Simulation summary

Crystal; Symmetry; Method; Calculated band gap [eV]; experiment
orthorhombic CsTe₃YZn; #63; hybrid DFT (HSE06); 2.1; -
tetragonal AsLuSe; #129; hybrid DFT (HSE06); 0.0; -
tetragonal NaP₂RhRu; #119; r2SCAN+rVV10; 0.0; -
Ag3Mg2TaO6; C2/m; hybrid DFT (HSE06); 2.9; -
monoclinic disodium disilicate; #14; DFT (r2SCAN); 5.3; -
KHF2; Pnnm; r2SCAN+rVV10; 7.5; -
monoclinic AcMo₂O₈Rb; #12; hybrid DFT (HSE06); 5.5; -
PbCl2; P4/nmm; HSE06+D3; 4.3; PbCl2 (Pnma): band gap 4.86 eV (probably a direct gap, at an unstated temperature, from optical spectra, on microcrystals embedded in NaCl)